formula; symmetry; experiment; method; remark; atomic volume [Å³/atom]
brucite magnesium hydroxide; P-3m1, no. 164; volume = 8.15 Å³/atom (diffraction); RPBE; it relaxed far from the starting structure; 10.8
cattierite (cobalt disulfide); -; volume = 14.16 Å³/atom (295 K, diffraction); optB86b-vdW; -; 13.7
tetragonal BaLa2ZnO5; I4/mcm, no. 140; volume = 15.37 Å³/atom (diffraction); revPBE; -; 16.0
monoclinic dithallium tritelluride (Tl2Te3); Cc, no. 9; volume = 32.91 Å³/atom (diffraction); r2SCAN+D3; D3 may have made this false; 36.7
Be4B; P4/nmm; volume = 8.00 Å³/atom (diffraction); r2SCAN+rVV10; -; 7.8
antifluorite Be2B; Fm-3m; volume = 8.49 Å³/atom (diffraction); vdW-DF3-opt2; -; 7.9
Y2Mo4O15; P21/c; volume = 15.79 Å³/atom (293 K, diffraction); r2SCAN+D3; D3 may have made this false; 15.6
hexagonal YNiAl; P-62m, no. 189; -; r2SCAN meta-GGA; -; 18.1
monoclinic tetrahydroxydiboron (H4B2O4); P21/c, no. 14; volume = 8.98 Å³/atom (273 K, diffraction); optB88-vdW; -; 8.7
C15 GdIr2; -; volume = 17.93 Å³/atom (diffraction); B3LYP; -; 18.7
tetragonal zinc arsenide (Zn3As2); P42/nmc, no. 137; volume = 20.33 Å³/atom (diffraction); B3LYP; -; 22.1
CsCl-type thallium iodide; Pm-3m, no. 221; volume = 36.99 Å³/atom (diffraction); BLYP; -; 44.2
rocksalt lanthanum antimonide; Fm-3m, no. 225; volume = 34.17 Å³/atom (diffraction); BLYP; -; 37.2
defect chalcopyrite HgIn2Te4; I-4; volume = 33.81 Å³/atom (diffraction); optB86b-vdW; -; 35.4
tetragonal HfAu2; I4/mmm, no. 139; -; r2SCAN meta-GGA; -; 18.3
orthorhombic strontium bismuth niobate; -; volume = 13.53 Å³/atom (diffraction); DFT (PBE); -; 14.4